Calculated properties

lanthanum zirconium oxide (La2Zr2O7) [Fd-3m] by MACE-MPA-0 (machine-learned potential) -> E_form -3.6 eV/atom [experimental value: formation enthalpy -4102 kJ/mol (powder, 298 K, high-temperature oxide melt drop solution calorimetry)]